calcite-type ScBO3
functional: hybrid DFT (HSE06)
calculated lowest direct bandgap: 6.30 eV

SnAlNb6 (space group #200)
functional: DFT (r2SCAN)
remark: the magnetic order is undecided
largest atom-resolved magnetic moment: 0.11 Bohr magnetons
magnetisation μ_0M: 0.11 T
absolute value of the spin polarization at E_F: 6 %
energy advantage of parallel spin alignment over the best alternative arrangement: 1 meV per magnetic atom

CuAlSn2P4 (space group I-4)
functional: r2SCAN+rVV10
effective mass of electrons: 0.36 m_0

Sn6SiO8 (space group #216)
functional: r2SCAN+rVV10
density: 5.29 g/cc
ΔE vs. competing phases: 60 meV per atom
cohesive energy: 4.91 eV/atom

GaSr3GeN2 (space group #11)
functional: r2SCAN+rVV10
volume: 22.6 Å3/atom

HfSiTe4 (space group #12)
functional: r2SCAN+rVV10 with independent particles and r2SCAN+rVV10's gap, where absorption reaches 1 per μm
remark: by direct transitions alone, 0.23 eV above the indirect gap
photon energy at which the absorption coefficient reaches 1 μm⁻¹: 0.69 eV

CsSbB6O12 (space group #146)
functional: r2SCAN+rVV10
density: 3.14 g/cc
ΔE vs. competing phases: 34 meV per atom
cohesive energy: 6.17 eV/atom

ordered Cs0.5Na0.5BeCl3 (space group #15)
functional: hybrid DFT (HSE06)
calculated band gap E_g: 7.05 eV

CeLi2Br6 (space group #162)
functional: hybrid DFT (HSE06)
calculated band gap E_g: 2.58 eV

Hg3Na (space group #194)
functional: DFT (PBEsol)
volume: 23.1 Å3/atom

FeP4 (space group #15)
functional: DFT (PBE)
volume: 14.7 Å3/atom
experiment: FeP4 (C2221): volume = 14.13 Å³/atom (diffraction)

BeZrP (space group #194)
functional: DFT (r2SCAN)
volume: 13.7 Å3/atom

TaNdO4 (space group #14)
functional: DFT (PBEsol)
E_form: -3.25 eV/atom

TlNa2As5S9 (space group #1)
functional: DD-r2SCANH with spin-orbit coupling
difference between the lowest direct and fundamental band gaps (E_dir − E_g) in DD-r2SCANH: 0.19 eV

TlGe2IBr4 (space group #140)
functional: DFT (r2SCAN)
density: 4.93 g/cc
ΔE vs. competing phases: 36 meV per atom
cohesive energy: 2.67 eV/atom

IrBaF (space group #166)
functional: r2SCAN+rVV10
density: 8.57 g/cc
cohesive energy: 5.67 eV/atom
density of states at the Fermi level: 0.60 per eV per atom

InNi5P (space group #123)
functional: DFT (r2SCAN)
density: 8.59 g/cc
ΔE vs. competing phases: -2 meV per atom
cohesive energy: 4.48 eV/atom
density of states at the Fermi level: 0.20 per eV per atom

delafossite CuSmO2
functional: DFT (r2SCAN)
E_form: -2.50 eV/atom

BeNH (space group #129)
functional: DFT (r2SCAN)
volume: 7.4 Å3/atom

W2TbLiO8 (space group #5)
functional: DFT (r2SCAN)
electronic part of the relative permittivity (ε_el): 3.87
wavenumber of the lowest optical phonon at the Γ point: 50 1/cm
wavenumber of the highest vibrational mode at the Brillouin zone center with TO–LO splitting: 929 1/cm
mean infrared-active phonon frequency: 73 1/cm

Ga2CuTe3I (space group #8)
functional: r2SCAN+rVV10
density: 5.59 g/cc
ΔE vs. competing phases: 23 meV per atom
cohesive energy: 3.11 eV/atom

Cs2SnP2 (space group Ibam)
functional: r2SCAN+rVV10
static relative permittivity: 10.1

Ti4O5 (space group #87), compare: mixture
functional: PBE against the same mixture
PBE energy relative to the mixture of competing phases: 42 meV per atom

Lu2AgCuTe4 (space group P2/m)
functional: r2SCAN+rVV10
wavenumber of the lowest optical phonon at the Γ point: 22 1/cm
phonon ω_max: 171 1/cm